{"formula": "Mg2SnSiO6", "sg": "R3", "xc": "rigid-ion Morse (force field)", "elastic constant C44 [GPa]": 51.62, "Poisson's ratio (Hill average)": 0.302, "longitudinal speed of sound in a polycrystal [km/s]": 7.477, "transverse speed of sound in a polycrystal [km/s]": 3.980, "elastic Debye temperature [K]": 608.2}
{"formula": "Fe2CoNi2", "sg": "R-3m", "xc": "EAM (force field)", "elastic constant C44 [GPa]": 47.63}
{"formula": "Cs₄GaVAs₄", "sg": "#23", "xc": "PBEsol", "density of states within about 0.2 eV of the Fermi level [states/eV per atom]": 0.222, "largest spin moment on one atom [μB]": 0.108}
{"formula": "Zn₂GeSiN₄", "sg": "#4", "case": "-2% uniaxial strain along [100]", "xc": "HSE06@PBE", "calculated band gap [eV]": 3.94}
{"formula": "cubic strontium dichloride", "measured": "band gap = 7.5 eV", "xc": "GW (G0W0 from PBE)", "calculated smallest direct gap [eV]": 7.897}
{"formula": "Zr₂NbCN₂", "sg": "#6", "xc": "LAK", "density of states within about 0.2 eV of the Fermi level [states/eV per atom]": 0.484}
{"formula": "orthorhombic tridymite (silicon(IV) oxide)", "sg": "#20", "case": "-1.6% biaxial strain in the (100) plane", "measured": "unstrained SiO2 (C2221): volume = 15.08 Å³/atom (diffraction)", "xc": "non-SCC DFTB (tight binding)", "volume [Å³ per atom]": 13.4}
{"formula": "SrBiSbO₆", "sg": "#149", "xc": "PBEsol", "static permittivity": 10.4}
{"formula": "YInN₂", "sg": "#11", "case": "-1.5% biaxial strain in the (010) plane", "xc": "r2SCAN", "energy relative to the unstrained cell [meV/atom]": 7.125, "mean in-plane stress, positive in tension [GPa]": -5.522}
{"formula": "Ti₂AlN₃", "sg": "#186", "xc": "MACE-MPA-0 (machine-learned potential)", "shear modulus (Hill average) [GPa]": 66.10, "Young's modulus (Hill average) [GPa]": 177.8, "elastic constant C11 [GPa]": 295.0, "elastic constant C12 [GPa]": 129.7, "elastic constant C13 [GPa]": 159.1, "elastic constant C33 [GPa]": 235.0}
{"formula": "Sc₂InAlO₆", "sg": "#146", "case": "-1% biaxial strain in the (0001) plane", "xc": "PBE", "energy relative to the unstrained cell [meV/atom]": 2.894, "mean in-plane stress, positive in tension [GPa]": -3.861}
{"formula": "Ca₂ZnMoO₆", "sg": "#87", "case": "on the lattice of Sr2ZnMoO6", "xc": "PBEsol", "remark": "doubtful", "hole mass (harmonic mean over directions) [m_e]": 7.172}
{"formula": "CuMoP₂S₆", "sg": "#5", "xc": "rev-vdW-DF2", "mean distance from the Mo site to its 6 nearest neighbours [Å]": 2.510}
{"formula": "ordered Hf₀.₈Zr₀.₂O₂", "sg": "#12", "xc": "SevenNet-l3i5 (machine-learned potential)", "lowest optical phonon at the zone centre (negative if imaginary) [cm⁻¹]": 80.70}
{"formula": "ordered In₁.₅Ga₀.₅O₃", "sg": "#146", "case": "+2.4% biaxial strain in the (11-20) plane", "xc": "r2SCAN+rVV10", "calculated smallest direct gap [eV]": 1.816}
{"formula": "Ba₂SrTi₃O₉", "sg": "#35", "case": "-3.6% biaxial strain in the (010) plane", "xc": "rigid-ion Morse (force field)", "volume [Å³ per atom]": 12.0}
{"formula": "Ta₂NbSi₆", "sg": "#21", "xc": "revPBE", "remark": "doubtful: it includes the strain energy of another functional's geometry", "energy of formation [eV per atom]": -0.47}
{"formula": "B₂NP", "sg": "#187", "xc": "GFN1-xTB (tight binding)", "remark": "doubtful: it relaxed to a cell whose proportions differ from the given one's by over 8%", "shear modulus (Hill average) [GPa]": 18.12, "Young's modulus (Hill average) [GPa]": 51.48, "elastic constant C11 [GPa]": 402.6, "elastic constant C12 [GPa]": 392.1, "elastic constant C13 [GPa]": 12.01, "elastic constant C33 [GPa]": 30.66}
{"formula": "SnWO5", "sg": "Pmn21", "xc": "MACE-MPA-0 (machine-learned potential)", "bulk modulus [GPa]": 156}
{"formula": "WC-type vanadium(III) nitride", "xc": "LDA", "remark": "doubtful", "density of states within about 0.2 eV of the Fermi level [states/eV per atom]": 0.161}
{"formula": "AgSbTi₂O₆", "sg": "#146", "case": "-0.75% biaxial strain in the (0001) plane", "xc": "LDA+U", "remark": "doubtful: it relaxed to a cell whose proportions differ from the given one's by over 8%", "hole mass (harmonic mean over directions) [m_e]": 1.971, "energy relative to the unstrained cell [meV/atom]": 0.881, "mean in-plane stress, positive in tension [GPa]": -1.548}
{"formula": "Ge₂Sc₂Te₅", "sg": "#164", "xc": "PBE", "calculated band gap [eV]": 0.57}
{"formula": "aluminium arsenide (AlAs)", "case": "at 6 GPa", "measured": "AlAs (F-43m) at ambient pressure: smallest direct gap = 3.02 eV (298 K, at zone centre)", "xc": "PBE", "calculated smallest direct gap [eV]": 2.368}
{"formula": "zirconium disulphide (ZrS₂)", "case": "2D sheet", "xc": "GFN1-xTB (tight binding)", "remark": "without LO-TO splitting", "top optical phonon [cm⁻¹]": 283}